Calculations on 1T-NbS2 with r²SCAN+rVV10 yield a bulk modulus of 47 GPa. As measured, NbS2 (3-layer polytype, R3m) has a bulk modulus of 57 GPa (powder X-ray diffraction in a diamond anvil cell to 14 GPa).

Calculations on rhombohedral CoCa [R-3m, rhombohedral] with r²SCAN+rVV10 yield an imaginary part of the interband dielectric function at 0.5 eV of 30, an imaginary part of the interband dielectric function at 0.75 eV of 17, an imaginary part of the interband dielectric function at 1 eV of 31, an imaginary part of the interband dielectric function at 1.25 eV of 27, an imaginary part of the interband dielectric function at 1.5 eV of 13 and an imaginary part of the interband dielectric function at 2 eV of 11.

Calculations on CsK2In3Br6 [C2/m] with DFT-HSE06 yield a computed min. direct gap of 3.40 eV and a bandgap calculated with spin–orbit coupling (SOC) of 3.08 eV.

Calculations on Ti2VGa [P4/mmm] with DFT-r2SCAN yield a maximum spin moment within an atomic sphere of 1.61 μ_B.

With DFT-r2SCAN, we obtain for ZrTaMn [Imma] a shear modulus of 66.5 GPa, a Young's modulus of elasticity of 169 GPa, a Poisson ratio of 0.27, a ρ of 9.98 g/cm³, a bulk modulus of elasticity of 120 GPa and a universal elastic anisotropy index of 0.13.

With DFT-r2SCAN, we obtain for Mg3Sn5 [Cmmm] a Sn 5s electron count per atom (filled states) of 1.7, a centroid of the occupied Sn 5s PDOS (EF = 0) of -6.94 eV, a Sn 5p electron count per atom (filled states) of 2.9 and a centroid of the occupied Sn 5p PDOS (EF = 0) of -3.01 eV.

With DFT-r2SCAN, we obtain for ScAg7 [Fm-3m] a computed bandgap energy of 0.00 eV.

Calculations on monoclinic Cr3InS5 [C2/m, monoclinic] with r²SCAN shifted to the HSE06 gap yield a computed absorption threshold measured from the band-gap energy of 0.28 eV, a direct optical absorption onset E_onset at 10 μm⁻¹ of 2.38 eV, an α_direct at λ = 589 nm of 3.8 per μm and a theoretical maximum power conversion efficiency of a 0.5 μm thick solar cell from direct absorption of 20.5 %.

With r²SCAN+rVV10, we obtain for RbNa2MnS4 [I-42m] an electron DOS effective mass of 3.6 mₑ, a conduction band effective density of states Nc at 300 K of 1.7e+20 cm^-3, an energy separation to the next conduction band of the same spin of 0.09 eV, a mh of 8.2 mₑ, a density-of-states mass md* for holes of 12 mₑ and an effective DOS Nv (T = 300 K) of 9.9e+20 cm^-3.

With DFT-r2SCAN, we obtain for triclinic TaSbO4 [P-1, triclinic] a heat of formation of -2.38 eV/atom.

With DFT-r2SCAN, we obtain for Ti3CTe [Cmcm] a bulk modulus of 135 GPa.

With r²SCAN+U, we obtain for Sr2NiTeO6 [P21/c] a Néel temperature of 19 K, a T_MFA of 40 K, a paramagnetic Curie temperature θp of -98 K, a bandwidth of spin-wave excitations of 19 meV and a maximum magnon velocity of 11 km/s. In the lab, Sr2NiTeO6 (monoclinic double perovskite, C2/m) shows a Néel temperature of 35 K (powder). In the lab, Sr2NiTeO6 (phase not stated) shows a Curie-Weiss temperature of -210 K (nanostructure, nanocrystalline sample, magnetic susceptibility).